Computed values

ScAg₂Sb (space group P4/mmm, no. 123) | r²SCAN | a: 4.106 Å | lattice constant c: 4.807 Å
lanthanum scandium oxide (LaScO₃) (space group P-6m2, no. 187), Mg substituting for Sc (Mg_Sc), 1-in-12 replacement | r²SCAN | a: 5.974 Å | lattice constant c: 3.017 Å | average of the 6 shortest interatomic distances from the doping site: 2.221 Å | change in average atomic volume: 0.042 %
B2 CoFe (space group Pm-3m), Sc substituting for Co, 6.25% Sc | r²SCAN | a: 2.857 Å | average of the 8 shortest interatomic distances from the doping site: 2.553 Å | change in average atomic volume: 1.949 %
NbRuP (space group Pnma, no. 62) | r²SCAN | a: 6.344 Å | unit-cell edge length b: 3.718 Å | lattice constant c: 7.167 Å | calculated density: 8.839 g/cm^3 | nearest-neighbor distance averaged over all atoms: 2.447 Å | shortest interatomic contact: 2.353 Å
LaY4Cu5 (space group P4/mmm), Lu substituting for Y (site 2 of 2), 1 in 16 | r²SCAN | a: 3.490 Å | lattice constant c: 17.52 Å | average of the 8 shortest interatomic distances from the doping site: 2.933 Å | change in average atomic volume: -0.432 %
In₄BiTe₂ (space group I4₁/amd, no. 141), P substituting for Te (P_Te), 1-in-8 replacement | r²SCAN | a: 9.697 Å | lattice constant c: 9.595 Å | average of the 6 shortest interatomic distances from the doping site: 2.804 Å | change in average atomic volume: -2.394 %
In₄AlAs₄Sb (space group I-4m2, no. 119) | r²SCAN | a: 4.321 Å | lattice constant c: 30.52 Å
In₃Ga₃N₅As (space group Cm, no. 8) | r²SCAN | a: 13.10 Å | unit-cell edge length b: 3.447 Å | lattice constant c: 8.397 Å
Al2PSb (space group R3m) | r²SCAN | a: 4.116 Å | lattice constant c: 40.54 Å
Ag₄AlGa (space group P321, no. 150) | r²SCAN (remark: doubtful: the k-mesh, or the interpolation on it, may be too coarse) | a: 7.765 Å | lattice constant c: 5.722 Å
NaBa₂O₆I (space group Fm-3m, no. 225) | HSE06 | a: 8.336 Å | calculated density: 5.968 g/cm^3 | nearest-neighbor distance averaged over all atoms: 2.127 Å | shortest interatomic contact: 1.866 Å [experiment: a = 8.338 Å (293 K, powder X-ray diffraction)]
lutetium orthoaluminate (LuAlO₃) (space group Imma, no. 74), Pb substituting for Al (Pb_Al), 1-in-8 replacement | r²SCAN | a: 5.239 Å | unit-cell edge length b: 7.689 Å | lattice constant c: 5.250 Å | average of the 6 shortest interatomic distances from the doping site: 2.216 Å | change in average atomic volume: 6.580 %
FeCo₂Pt₃Ni₂ (space group P4mm, no. 99), Au substituting for Co (Au_Co) (next to 4 Co and 8 Pt), 12.5% Au doping | r²SCAN | a: 2.774 Å | lattice constant c: 13.53 Å | average of the 12 shortest interatomic distances from the doping site: 2.754 Å | change in average atomic volume: 1.823 %
Ge₈S₃Se₄Te (space group Cm, no. 8) | PBEsol | a: 6.757 Å | unit-cell edge length b: 3.890 Å | lattice constant c: 26.12 Å
Ir₂CoNi (space group I4/mmm, no. 139), Fe substituting for Ni (Fe_Ni), 1-in-8 replacement | r²SCAN | a: 3.792 Å | lattice constant c: 7.117 Å | average of the 12 shortest interatomic distances from the doping site: 2.645 Å | change in average atomic volume: 0.288 %
germanium disulphide (GeS₂) (space group I-42d, no. 122) | r²SCAN | a: 5.665 Å | lattice constant c: 9.031 Å [experiment: a = 5.48, c = 9.14 Å (II)]